Simulation summary

In the lab, PtSe2 (1T, P-3m1) shows a band gap of 0.62 eV (film, bilayer, scanning tunneling spectroscopy). According to HSE, platinum diselenide (R3̄m) has a computed smallest direct band-gap energy Eg,dir of 1.37 eV, a computed band gap with SOC of 0.76 eV and a computed minimum direct band gap with spin-orbit coupling of 1.34 eV.
In the lab, Cs2CuSbCl6 (double perovskite, Fm-3m) shows an optical gap of 1.5 eV (film, 298 K, direct, UV-Vis Tauc plot). According to r2SCAN+rVV10, Cs₂CuSbCl₆ (Fm3̄m) has a computed smallest direct band-gap energy Eg,dir of 1.87 eV and a computed band gap with SOC of 0.81 eV.
At the HSE level, In₂HfF₆ (P3̄m1) shows a computed smallest direct band-gap energy Eg,dir of 2.80 eV, a computed band gap with SOC of 1.61 eV and a computed minimum direct band gap with spin-orbit coupling of 2.66 eV.
According to r²SCAN, EuAgP₄O₁₂ (P2₁/c) has a computed smallest direct band-gap energy Eg,dir of 0.09 eV.
Experiment gives Ba2CaWO6 (I4/m) a band gap of 3.6 eV (powder, diffuse reflectance). At the HSE level, barium calcium tungstate (C2/m) shows a computed smallest direct band-gap energy Eg,dir of 4.36 eV, a computed band gap with SOC of 4.34 eV and a computed minimum direct band gap with spin-orbit coupling of 4.35 eV.
At the HSE level, HgUO₂(TeO₃)₂ (C2/m) shows a computed smallest direct band-gap energy Eg,dir of 3.91 eV, a computed band gap with SOC of 3.72 eV and a computed minimum direct band gap with spin-orbit coupling of 3.74 eV.
At the r²SCAN level, double perovskite Pb₂MgTeO₆ (R3̄) shows a computed smallest direct band-gap energy Eg,dir of 3.58 eV and a computed band gap with SOC of 3.22 eV.
According to HSE, MnAl₂Se₃S (P1) has a computed smallest direct band-gap energy Eg,dir of 3.51 eV.
According to r²SCAN, Na₃SrB₅O₁₀ (P1̄) has a computed smallest direct band-gap energy Eg,dir of 5.37 eV.
According to HSE, Mg₂NF (I4₁/amd) has a computed smallest direct band-gap energy Eg,dir of 3.67 eV and a computed band gap with SOC of 3.60 eV.
At the HSE level, RbKAl₂Br₈ (R3̄) shows a computed smallest direct band-gap energy Eg,dir of 5.63 eV, a computed band gap with SOC of 5.50 eV and a computed minimum direct band gap with spin-orbit coupling of 5.50 eV.
At the HSE level, Rb₃Sr₂BiO₆ (C2/m) shows a computed smallest direct band-gap energy Eg,dir of 3.01 eV, a computed band gap with SOC of 3.04 eV and a computed minimum direct band gap with spin-orbit coupling of 3.04 eV.
According to HSE, RbPbGaF₆ (P312) has a computed smallest direct band-gap energy Eg,dir of 6.10 eV, a computed band gap with SOC of 5.46 eV and a computed minimum direct band gap with spin-orbit coupling of 5.74 eV.
At the GW (G0W0 from r2SCAN) level, Ga2SiS (I-42d) shows a computed smallest direct band-gap energy Eg,dir of 2.32 eV, a quasiparticle weight at the valence band maximum of 0.77, a quasiparticle weight at the conduction band minimum of 0.78, a computed band gap with SOC of 2.25 eV and a computed minimum direct band gap with spin-orbit coupling of 2.32 eV.
At the HSE level, cubic potassium hexachlorostannate shows a computed smallest direct band-gap energy Eg,dir of 3.72 eV, a computed band gap with SOC of 3.70 eV and a computed minimum direct band gap with spin-orbit coupling of 3.70 eV.
According to r2SCAN+rVV10, Rb₂UOS₃ (Immm) has a computed smallest direct band-gap energy Eg,dir of 0.92 eV and a computed band gap with SOC of 0.58 eV.
At the HSE level, Rb4AuHBr2 (P2/m) shows a computed smallest direct band-gap energy Eg,dir of 3.46 eV, a computed band gap with SOC of 3.36 eV and a computed minimum direct band gap with spin-orbit coupling of 3.36 eV.
At the HSE level, K₂AgCuCl₄ (Imma) shows a computed smallest direct band-gap energy Eg,dir of 3.84 eV and a computed band gap with SOC of 3.81 eV.
At the r2SCAN+U+rVV10 level, Tl₃Mn₂Cl₂F₅ (I4/mmm) shows a computed smallest direct band-gap energy Eg,dir of 3.53 eV and a computed band gap with SOC of 3.22 eV.
At the HSE level, Li2PbSnCl6 (R3) shows a computed smallest direct band-gap energy Eg,dir of 4.53 eV, a computed band gap with SOC of 3.85 eV and a computed minimum direct band gap with spin-orbit coupling of 3.98 eV.
In experiments on ZnO (P63mc), the band gap is 3.2 eV (bulk). In experiments on ZnO (wurtzite, P63mc), the band gap is 3.37 eV. At the HSE level, ZnO (P3m1) shows a computed smallest direct band-gap energy Eg,dir of 2.45 eV and a computed band gap with SOC of 2.43 eV.
At the HSE level, Pb2Cu7(AsO4)6 (P-1) shows a computed smallest direct band-gap energy Eg,dir of 3.44 eV and a computed band gap with SOC of 3.34 eV.
According to HSE, TlAg₃TiSe₄ (P4̄3m) has a computed smallest direct band-gap energy Eg,dir of 2.69 eV, a computed band gap with SOC of 2.06 eV and a computed minimum direct band gap with spin-orbit coupling of 2.48 eV.
According to HSE, PdSnS₄ (P2/m) has a computed smallest direct band-gap energy Eg,dir of 1.47 eV, a computed band gap with SOC of 1.01 eV and a computed minimum direct band gap with spin-orbit coupling of 1.48 eV.
According to HSE, dichromium nitride (P2₁/c) has a computed smallest direct band-gap energy Eg,dir of 1.00 eV.
At the HSE level, Li₂PaBr₆ (P3̄1c) shows a computed smallest direct band-gap energy Eg,dir of 3.32 eV.
At the r²SCAN level, K₃U₂NpO₉ (P3̄m1) shows a computed smallest direct band-gap energy Eg,dir of 0.88 eV and a computed band gap with SOC of 0.64 eV.
At the HSE level, AuScSnSeS₂ (Cmcm) shows a computed smallest direct band-gap energy Eg,dir of 1.75 eV, a computed band gap with SOC of 0.68 eV and a computed minimum direct band gap with spin-orbit coupling of 1.67 eV.
According to HSE, K₂RaF₄ (I4₁/amd) has a computed smallest direct band-gap energy Eg,dir of 7.57 eV, a computed band gap with SOC of 7.33 eV and a computed minimum direct band gap with spin-orbit coupling of 7.33 eV.
At the HSE level, KCrP₂Se₄S₃ (C2) shows a computed smallest direct band-gap energy Eg,dir of 2.66 eV.
At the HSE level, SrYb₂O₄ (Pnma) shows a computed smallest direct band-gap energy Eg,dir of 4.59 eV.
At the HSE level, KTl₃Zn₂F₈ (P3̄m1) shows a computed smallest direct band-gap energy Eg,dir of 5.24 eV, a computed band gap with SOC of 5.05 eV and a computed minimum direct band gap with spin-orbit coupling of 5.09 eV.